Calculated properties

## CuLuSi in P6_3mc, no. 186, ε_biax = +2% in the (0001) plane
LDA results
mean density of states in a window of roughly ±0.2 eV centred on EF: 0.162 states/eV per atom
E_strain: 9.200 meV/atom
average in-plane stress (σxx + σyy)/2 (tensile > 0): 4.681 GPa

## BrCdCl2K in P4/mmm, no. 123
HSE06 results
V/N: 30.0 Å³ per atom

## DyNi2O6 in P-31m, no. 162
PBEsol+DMFT results
largest persistent d-electron local moment in the paramagnet: 0.145 Bohr magnetons
max. instantaneous d moment: 1.250 Bohr magnetons
quasiparticle mass enhancement: 1.126

## B20 AlPd
OFR2 results
calculated E_gap: 0.00 eV

## AuCaGaLa in F-43m, no. 216
PBEsol results
lowest zone-center optical phonon frequency (negative if imaginary): 61.47 cm^-1

## HfI8Th in I-4m2, no. 119
PBEsol results
hole eff. mass (directional harmonic avg.): 0.545 m_e
modulus of rigidity (Hill average): 17.56 GPa
isotropic Young's modulus in the Voigt–Reuss–Hill (VRH) scheme: 44.46 GPa
elastic stiffness coefficient c11: 88.84 GPa
elastic stiffness coefficient c12: 13.74 GPa

## Al2Ga3P3Sb2 in R3m, no. 160
PBEsol results
lowest zone-center optical phonon frequency (negative if imaginary): 38.36 cm^-1
orientation-averaged phonon thermal conductivity at 300 K: 16.70 W/m·K
lattice thermal conductivity perpendicular to the c axis at 300 K: 20.45 W/m·K
average κL at 300 K (isotopically pure): 17.02 W/m·K

## MoNi2Al in P63/mmc
OFR2 results
V/N: 12.7 Å³ per atom

## LuO8PSbY in I-4m2, no. 119
SevenNet-0+D3(BJ) (machine-learned potential) results
remark: without LO-TO splitting
highest phonon wavenumber at q = 0 (without LO–TO splitting): 988 cm^-1

## AsCuMn in P4/nmm, no. 129, -3% (001) biaxial strain, out-of-plane dimension fixed
r²SCAN results
remark: not the ground state; doubtful: it relaxed to a cell whose proportions differ from the given one's by over 8%
net magnetic moment μ: 1.40 μB per atom

## CaLa2Zn in P4/mmm, no. 123, ε_biax = +0.8% in the (100) plane
PET-OMat-S (machine-learned potential) results
V/N: 34.1 Å³ per atom

## LaO6OsRa2 in Fm-3m, no. 225
PBEsol results
remark: not the ground state
V/N: 15.9 Å³ per atom

## B2NAs in Pmn21, on the lattice of B2NP
MS2 results
mean density of states in a window of roughly ±0.2 eV centred on EF: 0.027 states/eV per atom

## CaRuN in P42/mmc
PET-OMAD-S (machine-learned potential) results
formation energy per atom: -0.49 eV per atom

## Fe2LaO6Sr in Fm-3m, no. 225
LDA results
calculated E_gap: 0.00 eV

## ScAlIr2 in P4/mmm
PET-OMAD-S (machine-learned potential) results
remark: doubtful: the cell and its end members may not have kept one structure
ΔE_mix vs. Pm-3m ScIr and Pm-3m AlIr: -5.691 meV/atom

## CMg2 in Fm-3m, no. 225, ε_biax = +1.5% in the (001) plane
HSE06 results
lowest zone-center optical phonon frequency (negative if imaginary): 361.3 cm^-1

## rock-salt InN in Fm-3m, no. 225, uniaxial ε_[111] = +1%, ε⊥ = 0
LDA results
E_strain: 1.310 meV/atom
axial stress under uniaxial loading (tensile positive): 3.491 GPa

## CsF7Lu2 in Cmmm, no. 65
r²SCAN results
static εr: 7.3

## C2Cr2Sr in I4/mmm, no. 139, ε_biax = +1% in the (001) plane
vdW-DF-cx results
net magnetic moment μ: 0.00 μB per atom

## wurtzite CdTe in P6_3mc, no. 186, applied [11-20]–[1-100] shear of +1.5%
PBEsol results
remark: without LO-TO splitting
highest phonon wavenumber at q = 0 (without LO–TO splitting): 145 cm^-1
lab value: unstrained CdTe (F-43m): highest zone-centre phonon 141 cm⁻¹ (Raman scattering)

## delafossite CoO2Pt, at a pressure of 15 GPa
LAK results
mean density of states in a window of roughly ±0.2 eV centred on EF: 0.112 states/eV per atom

## CaH6Mg2 in P4/mmm, no. 123
r²SCAN results
static εr: 12.4

## AlCoMn in P4/nmm, no. 129
PBEsol+DMFT results
largest persistent d-electron local moment in the paramagnet: 0.691 Bohr magnetons
max. instantaneous d moment: 2.014 Bohr magnetons
quasiparticle mass enhancement: 2.174